| formula | symmetry | system | theory | remark | result | lab value |
|---|---|---|---|---|---|---|
| PtFeCo | I4mm | - | MACE-MPA-0 (machine-learned potential) | doubtful: it relaxed to a cell whose proportions differ from the given one's by over 8% | G_H 82.95 GPa; VRH Young's modulus 218.2 GPa; stiffness matrix element C11 346.3 GPa; stiffness matrix element C12 77.46 GPa; stiffness matrix element C13 168.2 GPa; stiffness matrix element C33 249.2 GPa | - |
| monoclinic C2Si3O10 | C2 | - | r2SCAN meta-GGA | - | E_form -2.16 eV atom⁻¹ | - |
| rhombohedral Nb4TiCN4 | R3m | at 2.5 GPa | r2SCAN meta-GGA | - | V/N 10.5 Å³ per atom | - |
| hexagonal MoSSe | P63mc | - | GW (G0W0 from PBE) | doubtful | theoretical band-gap energy 0.98 eV | MoSSe (P3m1): band gap 1.96 eV (film, 1 layer, 13 K, scanning tunnelling spectroscopy) |
| tetragonal CaPbTe2 (calcium lead telluride) | P4/mmm | (001) biaxial strain, ε_∥ = +2.4%, ε_⊥ = 0 | TPSS | - | theoretical band-gap energy 1.03 eV | - |
| 2H-SiGe | - | ε = -4.5% along [11-20], all other strain components zero | GFN1-xTB (tight binding) | - | lowest q = 0 optical phonon frequency ν_opt (minus sign if imaginary) 55.72 cm-1 | - |
| AlGa3P4 | P-43m | +1.2% biaxial strain in the (001) plane | DFT (PBE) | - | theoretical smallest valence-to-conduction band gap at the same k-point 1.568 eV | - |
| beta-InSe | - | - | DFT-LDA | doubtful: the gap is so narrow that the bands may be inverted | direction-averaged hole mass m_h (harmonic mean) 0.086 mₑ | InSe (gamma-rhombohedral, R3m): hole mass 0.17 m_e (along c, quoted measured value from earlier work) |